Calculated properties

Formula  Symmetry  Method  Remark  Theoretical band gap Eg [eV]  observed
ordered W0.5Mo0.5Te2  #187  HSE  -  1.2  -
LiMo3O6  P6322  HSE  -  0.0  -
Cs2Cd3Te4  Ibam  HSE  -  2.5  band gap = 2.45 eV (single crystal, direct, undoped)
intermetallic CaAgBi  #186  HSE  without spin-orbit coupling  0.1  -
CuAlSeS  I212121  DD-RSH-CAM with spin-orbit coupling  -  3.3  -
AsO6SbTl  #149  r2SCAN+rVV10  -  0.0  -
Cu3O (copper oxide)  #134  r²SCAN  -  0.5  -
SiTe  #198  HSE  -  0.5  SiTe (amorphous): optical gap = 1.24 eV (mobility edge to mobility edge transition, pump-probe reflectivity)
Ca2PdV2O8  C2/m  HSE  -  3.5  -
SrRh2Al4Si2 (strontium rhodium aluminum silicide)  #123  r²SCAN  -  0.0  -
Ba2F10Hf2O2  #12  HSE  -  6.0  -
LiAlGe6 (lithium aluminum germanide)  #2  HSE  -  0.6  -
BrI2Li2Rb  #62  DD-r2SCANH with spin-orbit coupling  -  6.3  -
hcp Ru  -  r²SCAN  -  0.0  band gap = 0 eV (a metal, no gap)
half-Heusler CoSbTi  #216  HSE  -  1.4  -
OsTeSe  P213  r2SCAN+rVV10  -  0.1  -